Calculated properties

monoclinic CdHgZn₂S₄ (Cm) ((010) in-plane biaxial strain of -2.4%) was studied in DFT-r2SCAN, where its hole eff. mass (directional harmonic avg.) equals 0.412 m0, its E_strained − E_unstrained equals 8.593 meV per atom and its ⟨σ_∥⟩ (tension positive) equals -2.400 GPa. Within DFT-PBEsol, monoclinic Ti₃PtSi₄ (Pm) ((001) in-plane biaxial strain of +2%) is found to have a calculated VBM–CBM gap of 0.0 eV. orthorhombic Y₃Ni₄In₄ (Immm) was studied in DFT-PBE, where its maximum spin magnetic moment on a single atom equals 0.000 Bohr magnetons. triclinic SrFe₂P₄O₁₄ (P-1) (in the ferromagnetic phase) was studied in PBEsol0, where its calculated VBM–CBM gap equals 4.4 eV. trigonal TiSiC₂ (P3m1) ((0001) in-plane biaxial strain of +1.5%) was studied in PBE+D2, where its m_e* equals 0.29 m0. tetragonal LuTaO₄ (P-4m2) was studied in PBE0@PBE, where its calculated smallest valence-to-conduction band gap at the same k-point equals 5.819 eV. ThCoSn4 (Cmcm) (on the lattice of ThCoGa4) was studied in AM05, where its calculated VBM–CBM gap equals 0.0 eV. Within DFT-PBE, a 2D form of Ge₃S₅Te is found to have a N(E) within ~0.2 eV of E_F of 0.202 states/eV per atom. Within DFT-HSE06, MgHfO3 (P4mm) (on the lattice of MgTiO3) is found to have a calculated VBM–CBM gap of 3.5 eV. monoclinic MgZnO₂ (Cm) (P = 6 GPa) was studied in MACE-MPA-0 (machine-learned potential) (remark: without LO-TO splitting), where its highest optical phonon frequency at Γ equals 554 1/cm. Within DFT-PBEsol, Si3GeN4SeO (P1) (+0.75% biaxial strain in the (100) plane) is found to have a cell volume per atom of 13 Å3/atom. hexagonal TaN (P6₃/mmc) was studied in optB88-vdW, where its elastic stiffness c33 equals 799.4 GPa, its elastic stiffness c44 equals 266.5 GPa, its isotropic Poisson ratio (VRH) equals 0.243, its polycrystalline longitudinal elastic wave velocity v_l equals 6.331 km s⁻¹, its v_t (polycrystal) equals 3.688 km s⁻¹ and its Debye temperature from elastic constants equals 550.9 K. A sheet of TaWS4 was studied in DFT (LDA), where its N(E) within ~0.2 eV of E_F equals 0.415 states/eV per atom. Within DFT-r2SCAN, LaPd5 (P6/mmm) (+3% biaxial strain in the (0001) plane) is found to have an ε_zz (z normal to the (0001) plane) of -2.778 %. orthorhombic YAl₂N₃ (Immm) was studied in DFT-PBE, where its calculated VBM–CBM gap equals 1.4 eV. Within MACE-MPA-0 (machine-learned potential), rhombohedral NaLiBi₂O₆ (R3) is found to have an incompressibility of 44 GPa. trigonal Ga₈TeSe₇ (P3m1) ((0001) in-plane biaxial strain of -2.4%) was studied in PBE+D3(BJ), where its ε_zz (z normal to the (0001) plane) equals 1.407 %. Mo4Se5Te3 (Pm) was studied in SevenNet-0+D3(BJ) (machine-learned potential) (remark: without LO-TO splitting), where its highest optical phonon frequency at Γ equals 319 1/cm. tetragonal SrHfO3 (I4/mcm) was studied in DFT-PBEsol (remark: without LO-TO splitting), where its highest optical phonon frequency at Γ equals 827 1/cm. rhombohedral HfWCSi (R3m) (under uniaxial strain of -1% in the [1-100] direction) was studied in DFT-PBEsol, where its average lateral strain equals 0.350 %. Ge3ZrHf2O9 (P4/mmm) was studied in DFT-PBE, where its hole eff. mass (directional harmonic avg.) equals 1.667 m0. orthorhombic In₃NAs₂ (Imm2) was studied in DFT-PBEsol, where its cell volume per atom equals 23 Å3/atom. Within DFT-PBEsol, Fe2Co2Ni (I4mm) is found to have a cell volume per atom of 11 Å3/atom. Within DFT-PBEsol, trigonal SnZn₂O₃ (P3m1) is found to have a cell volume per atom of 14 Å3/atom. Within WC, orthorhombic Nb₂O₅ (Pbam) is found to have a hole eff. mass (directional harmonic avg.) of 4.000 m0. Within DFT-PBEsol, IrCo2Pt (C2/m) (+1% biaxial strain in the (001) plane) is found to have a N(E) within ~0.2 eV of E_F of 1.274 states/eV per atom, an average Fermi velocity of 3.106 10⁵ m/s, a spin polarization near the Fermi level of -29.39 %, a maximum spin magnetic moment on a single atom of 1.768 Bohr magnetons, an E_strained − E_unstrained of 3.434 meV per atom and a ⟨σ_∥⟩ (tension positive) of 4.340 GPa. cubic CdPd (Pm-3m) was studied in SevenNet-l3i5 (machine-learned potential), where its formation energy equals -0.4 eV per atom. Within DFT-PBE, tetragonal La₂ReO₅ (P4/n) is found to have a m_e* of 1.09 m0. Within DFT-PBEsol, orthorhombic Na₂CoGeO₄ (Pmn2₁) ((001)-layered antiferromagnetic order) is found to have a cell volume per atom of 13 Å3/atom. Experiment gives Na2CoGeO4 (Pc) a volume of 13.38 Å³/atom (diffraction). Within PET-MAD-S 1.6 (machine-learned potential), Ga2CS (P3m1) (+2.4% biaxial strain in the (10-10) plane) is found to have an E_strained − E_unstrained of 10.94 meV per atom and a ⟨σ_∥⟩ (tension positive) of 4.237 GPa. spinel MgGa₂O₄ was studied in DFT-PBE, where its cell volume per atom equals 11 Å3/atom. YPdInO4 (I4mm) (on the lattice of LaPdInO4) was studied in DFT-PBE, where its average distance from each atom to its closest neighbor equals 2.171 Å and its average distance from the Y site to its 4 nearest neighbors equals 2.275 Å.